First-principles data

| crystal | symmetry | system | method | remark | ionization potential [eV] | experiment |
|---|---|---|---|---|---|---|
| Ge2SbBiS5 | P3m1, no. 156 | ultrathin sheet, 1 monolayer | HSE06@PBE | doubtful | 6.00 | - |
| zinc blende gallium nitride (110) surface | F-43m, no. 216 | 9.5 Å thick layer | LDA | - | 6.12 | GaN (P63mc): ionisation energy = 7.5 eV (p-type; sum of electron affinity and band gap) |
| rhombohedral molybdenum disulfide | - | ultrathin sheet, N = 5 layers | PBE+D3(BJ) | doubtful | 4.98 | MoS2 (2H monolayer, P63/mmc): ionisation energy = 6.02 eV (monolayer, UPS) |
| In3AsSb2 | P3m1 | (11-20) surface, 9.0 Å film | GGA-PBEsol | - | 4.69 | - |
| GeBiSbTe4 | R3m | sheet, 1 layer | rVV10 | doubtful | 4.70 | - |
| InGa2Al2Sb5 (11-20) surface | R3m, no. 160 | 6.7 Å thick layer | LDA | - | 4.91 | - |
| InAlS3 | R-3 | (10-10) surface, 7.3 Å film | LDA | - | 6.56 | - |
| AsP | C2, no. 5 | ultrathin sheet, N = 3 layers | r2SCAN+D3(BJ) | - | 4.48 | - |
| SnSiGe2 (11-20) surface | R3m, no. 160 | 6.3 Å layer with hydrogen surface passivation | LDA | - | 4.61 | - |
| Rb2CaH4 (001) surface | I4/mmm, no. 139 | 21.9 Å thick layer | LDA | - | 4.21 | - |
| wurtzite aluminum arsenide (10-10) surface | - | 6.9 Å thick layer | revPBE | - | 5.23 | AlAs (F-43m): ionisation energy = 6 eV |
| WMoSe3Te | P2/m | sheet, 2 layers | GGA-PBE | - | 5.19 | - |
| MgZnO2 (11-20) surface | P3m1, no. 156 | 4.9 Å thick layer | LDA | - | 6.04 | - |
| In2TeSe | C2/m | sheet, 2 layers | LDA | - | 5.32 | - |
| As2S3 | - | neutral S vacancy (site 2 of 2) in a sheet, 30-atom cell | HSE06 | - | 6.36 | - |
| NaAgO (110) surface | F-43m, no. 216 | 4.0 Å thick layer | GGA-PBE | - | 4.80 | - |